Computed values

Q: What does PBE+U give for Mn2TeSe2O8 (C2/c)?
A: The volume is 16.9 Å³/atom.

Task: estimate the revPBE result for monoclinic aluminium niobate.
Answer: volume 12.3 Å³/atom

Q: What does PW91 give for beta-silver(I) iodide (No. 186)?
A: The volume is 36.2 Å³/atom.
In experiments on it, the volume is 34.03 Å³/atom (diffraction).

Task: estimate the GGA-PBE result for hafnium zirconium titanium oxide (HfZr2TiO8) (No. 38).
Answer: volume 11.2 Å³/atom

Task: estimate the LDA result for cubic SRO (remark: not the ground state; doubtful).
Answer: volume 11.7 Å³/atom
Experiment gives SrRuO3 (Pnma) a volume of 12.08 Å³/atom (diffraction).

Task: estimate the GGA-PBE result for α-cristobalite silicon dioxide.
Answer: volume 15.2 Å³/atom
When SiO2 (P41212) is measured, the volume is 14.27 Å³/atom (296 K, diffraction).

Q: What does PET-OMat-S (machine-learned potential) give for iron cobalt nickel boride (FeCo2NiB4) (No. 38)?
A: The volume is 7.9 Å³/atom.

Task: estimate the GGA-PBE result for palladium (Pd) (under uniaxial strain of +1% in the [111] direction).
Answer: volume 15.4 Å³/atom
As measured, unstrained Pd (Fm-3m) has a volume of 14.71 Å³/atom (diffraction).

Task: estimate the GGA-PBE result for strontium hafnium titanium oxide (Sr2HfTiO6) (No. 123).
Answer: volume 13.2 Å³/atom

Task: estimate the SevenNet-l3i5 (machine-learned potential) result for Co7Ge2Si2 (No. 156).
Answer: volume 11.8 Å³/atom

Task: estimate the GGA-PBE result for scandium indium oxide (ScInO3) (No. 155).
Answer: volume 12.5 Å³/atom

Q: What does GGA-PBEsol give for ordered W0.25Mo0.75 (No. 10) (under uniaxial strain of +4.5% in the [100] direction)?
A: The volume is 15.7 Å³/atom.

Q: What does vdW-DF-cx give for boron nitride (BN) (No. 42)?
A: The volume is 8.7 Å³/atom.
Experiment gives BN (F-43m) a volume of 5.91 Å³/atom (diffraction).

Task: estimate the SevenNet-0 (machine-learned potential) result for Mg2ZnO3 (C2/m) (-2% biaxial strain in the (001) plane).
Answer: volume 9.6 Å³/atom

Task: estimate the GGA-PBEsol result for willemite-II silicon nitride.
Answer: volume 9.6 Å³/atom
As measured, Si3N4 (P63/m) has a volume of 10.39 Å³/atom (150 K, diffraction).

Q: What does GGA-PBE give for the Ni-Cu-Al compound NiCuAl (No. 156)?
A: The volume is 12.6 Å³/atom.